DFT results

Formula	Space group	System	Functional	Remark	Result	experimental value
Co₃PtNi₄	P4/mmm	-	EAM (force field)	-	compression modulus 181 GPa	-
CoPd₅	R32	-	BLYP	-	net magnetic moment μ 0.61 μB/atom	-
Gd₄BiSbC₄	P4/mmm	-	BEEF-vdW	-	net magnetic moment μ 2.77 μB/atom	-
Ag3CuAl2	Amm2	-	SevenNet-l3i5 (machine-learned potential)	without LO-TO splitting	highest phonon wavenumber at q = 0 (without LO–TO splitting) 244 cm^-1	-
C₄H₆O₄	P2₁/c	-	HSE06+D3(BJ)	-	computed bandgap 5.29 eV	-
In₅Al₃N₄As₄	R3m	with the lattice vectors of Ga₅Al₃N₄As₄	WC	-	density of electronic states g(E) within roughly 0.4 eV on either side of the Fermi level 0.089 states/eV per atom	-
coesite (SiO₂)	-	biaxially strained by -1.6% in the (010) plane	evGW@r²SCAN	-	computed direct band gap 10.00 eV	unstrained SiO2 (P42/mnm): optical gap 8.75 eV (single crystal, 290 K, optical absorption threshold)
AuPbBi	P3m1	with the lattice vectors of AuSnBi	OFR2	-	density of electronic states g(E) within roughly 0.2 eV on either side of the Fermi level 0.471 states/eV per atom; mean Fermi speed 10.95 10⁵ m/s	-
TiRu₄In	F4̄3m	-	DFT-PBEsol	-	density of electronic states g(E) within roughly 0.2 eV on either side of the Fermi level 1.119 states/eV per atom; polycrystalline shear modulus in the Voigt-Reuss-Hill approximation 59.57 GPa; VRH Young's modulus 164.5 GPa; elastic modulus C11 285.2 GPa; elastic modulus C12 203.1 GPa; elastic modulus C44 76.43 GPa	-
Mn₂RuSn	F4̄3m	parallel spin configuration	DFT-PBEsol	-	computed bandgap 0.00 eV	-
Ba₂GdSbO₆	P4/mmm	P4/mmm-ordered, unlike-pair fraction 67%	DD-r²SCANH	-	computed bandgap 3.85 eV	Ba2GdSbO6 (Fm-3m): band gap 4.46 eV (UV-Vis reflectance)
CsBiCl₆	R3̄m	-	DFT-r2SCAN	-	effective mass of electrons 0.60 m_e	-
Ca2Al3Ga5	P2	-	PET-OMAD-S (machine-learned potential)	-	volume 20.0 Å^3/atom	-
H₃GaNF₃	Aem2	biaxially strained by +1.5% in the (010) plane	WC	-	volume 9.1 Å^3/atom	unstrained H3GaNF3 (Aem2): volume 9.14 Å³/atom (diffraction)
Sb₄MnSe₈	R3̄m	biaxially strained by +2.4% in the (0001) plane	DFT-PBEsol	-	volume 25.5 Å^3/atom	-
Ge₂Te₅	C2/m	-	DFT-HSE06	-	shortest Te–X distance (X in the first shell) 2.639 Å; longest Te–neighbour distance in the first coordination sphere 3.301 Å	-
Ca₅Mn₅O₁₃	P4/m	-	DFT-PBEsol	not the ground state	net magnetic moment μ 0.82 μB/atom	-
Ir₃RuO₈	Immm	+3% uniaxial deformation along [100]	LAK	-	density of electronic states g(E) within roughly 0.4 eV on either side of the Fermi level 0.464 states/eV per atom	-
CaBeNH	P3m1	-	DFT-PBEsol	-	harmonic average of the effective mass of holes over crystal directions 0.419 m_e; polycrystalline shear modulus in the Voigt-Reuss-Hill approximation 55.91 GPa; VRH Young's modulus 138.2 GPa; elastic modulus C11 191.8 GPa; elastic modulus C12 89.56 GPa	-
ScRh₂PtB	P4/mmm	with the lattice vectors of ScRh₂NiB	mBEEF	-	density of electronic states g(E) within roughly 0.2 eV on either side of the Fermi level 0.081 states/eV per atom	-
ScTaNi₄Ga₂	P6̄m2	-	DFT-r2SCAN	-	volume 13.8 Å^3/atom	-
Zr₄CoPt₃Ge₄	Pm	-	PET-OMat-S (machine-learned potential)	without LO-TO splitting	highest phonon wavenumber at q = 0 (without LO–TO splitting) 257 cm^-1	-
TiFe₂Sn	P4/mmm	with the lattice vectors of TiFe₂Al	DFT-PBEsol	-	net magnetic moment μ 0.00 μB/atom	-
CaTiCl5	C2/c	-	DFT-PBEsol	-	lowest q = 0 optical phonon frequency ν_opt (minus sign if imaginary) -32.72 cm^-1	-